First-principles data

Ag₂ZnF₈ (space group #14) by r²SCAN → incompressibility 34 GPa
Hf7N8 (space group P-1) by r²SCAN → incompressibility 250 GPa
Ba2CuRuO6 (space group I4/mmm) by r²SCAN → incompressibility 126 GPa
Ca₂ZnAsP (space group #11) by r²SCAN → incompressibility 56 GPa
Sc₃IrGa₅ (space group #189) by r²SCAN → incompressibility 110 GPa
Mg2NiPt (space group I4/mmm) by r²SCAN → incompressibility 118 GPa
Bi₄O₇ (space group #2) by r²SCAN → incompressibility 79 GPa [expt.: bulk modulus 101 GPa (synchrotron powder XRD in a diamond anvil cell)]
Sr2Rh5Si4 (space group Fmmm) by r²SCAN → incompressibility 124 GPa
C₅H₆N₃Br (space group #2) by r2SCAN+rVV10 → incompressibility 11 GPa
Tb₃Ni₆Al₂ (space group #229) by r²SCAN → incompressibility 108 GPa
MgCdTe₂ (space group #38) by r2SCAN+rVV10 → incompressibility 24 GPa
C13H11NO4 (space group P-1) by r2SCAN+rVV10 → incompressibility 13 GPa
BaRhPt (space group #74) by r²SCAN → incompressibility 113 GPa
Cr4GaAl (space group P4/mmm) by r²SCAN → incompressibility 106 GPa
TaRu₂Pd (space group #123) by r²SCAN → incompressibility 279 GPa
CaRh₂O₄ (space group #62) by r²SCAN → incompressibility 203 GPa
BaZnSi (space group #194) by r²SCAN → incompressibility 48 GPa
Ca2CuP2 (space group C2/m) by r²SCAN → incompressibility 69 GPa
Zr₄NiSi (space group #97) by r²SCAN → incompressibility 122 GPa
LiTl₂PaS₄ (space group #10) by r2SCAN+rVV10 → incompressibility 43 GPa
BaMgS₂ (space group #59) by r2SCAN+rVV10 → incompressibility 55 GPa
NiRh₂Te₄ (space group #227) by r²SCAN → incompressibility 96 GPa
C16H28Cu4I4N4O2S2 (space group P-1) by r2SCAN+rVV10 → incompressibility 14 GPa
Sr₂Ru₂Si₂B (space group #12) by r²SCAN → incompressibility 66 GPa